compound & space group & case & method & result & measured \\
\hline
Ag3CuSe2 & R32 & (11-20) in-plane biaxial strain of -0.5% & HSE03 & theoretical direct band gap 0.613 eV; energy relative to the unstrained structure 0.298 meV atom⁻¹; average in-plane normal stress (+ tensile, − compressive) -0.435 GPa & - \\
ScInAl2N4 & Cmmm & - & GGA-PBEsol & theoretical direct band gap 2.425 eV & - \\
C3H9ClSi & P2_1/m & pressurized to 1 GPa & vdW-DF3-opt1 & theoretical direct band gap 5.912 eV & - \\
PbZn3Te4 & I-42m & - & rVV10 & theoretical direct band gap 1.155 eV & - \\
ScSiO & R-3m & - & GW (G₀W₀@r²SCAN) & theoretical direct band gap 1.546 eV; median optical transition energy 4.370 eV & - \\
C12H8AuN5O3 & C2 & - & HSE06+D3(BJ) & theoretical direct band gap 2.465 eV & - \\
S & P21/c & -3.6% uniaxial strain along [001] & r²SCAN+D3(BJ) & theoretical direct band gap 2.479 eV & - \\
Ti4N2O5 & I4cm & - & HSE06 & theoretical direct band gap 2.719 eV; hole eff. mass (directional harmonic avg.) 0.805 m₀ & - \\
ZrSiO4 & R-3m & - & PBE0@PBE & theoretical direct band gap 4.013 eV & - \\
Mg2CuGaSe4 & I-4 & - & GGA-PBEsol & theoretical direct band gap 0.957 eV & - \\
ordered Cd0.75Hg0.25Te & R3m & - & TASK & theoretical direct band gap 0.923 eV & Cd0.75Hg0.25Te (alloy, F-43m): optical gap = 1.15 eV (film, electrodeposited as x = 0.72, annealed at 300 C with Hg loss, optical absorption) \\
Pb4Sn4Se2Te3S3 & Pm & - & r²SCAN & theoretical direct band gap 0.256 eV & - \\
CClN & I4mm & pressurized to 4 GPa & HISS & theoretical direct band gap 6.604 eV & - \\
CsKOsO4 & I-4 & - & LDA & theoretical direct band gap 1.464 eV & - \\
ordered Zn0.5Hg0.5S & P2_1/m & - & B3LYP & theoretical direct band gap 2.061 eV & - \\
PtS & P42/mmc & - & r²SCAN & theoretical direct band gap 0.694 eV & band gap = 0.64 eV (thermal gap) \\
BaPb5ZrO8 & Immm & - & r²SCAN0 & theoretical direct band gap 2.580 eV & - \\
Mg2V2O7 & P-1 & +1% uniaxial strain along [010] & HSE06 & theoretical direct band gap 4.603 eV; hole eff. mass (directional harmonic avg.) 3.178 m₀; energy relative to the unstrained structure 0.430 meV atom⁻¹; uniaxial tensile stress (negative in compression) 1.042 GPa & - \\
powellite (calcium molybdate) & - & strained +2.25% in shear between [110] and [001] & evGW0@r²SCAN & theoretical direct band gap 6.097 eV & unstrained CaMoO4 (tetragonal scheelite, I41/a): band gap = 4.5 eV (single crystal, optical absorption) \\
Al2Hf2O7 & C2/m & - & HSE06 & theoretical direct band gap 5.323 eV & - \\
Hf2TiS5Se & P3m1 & - & MN15-L & theoretical direct band gap 0.435 eV & - \\
ordered GeSe0.25Te0.75 & Pmc2_1 & - & HSE03 & theoretical direct band gap 0.703 eV & - \\
CsNa2As & R-3m & - & PBEsol+D3 & theoretical direct band gap 0.206 eV & - \\
Cd2Pb3SnS6 & P3m1 & using the Mg2Pb3SnS6 cell parameters & N12-SX & theoretical direct band gap 0.968 eV & - \\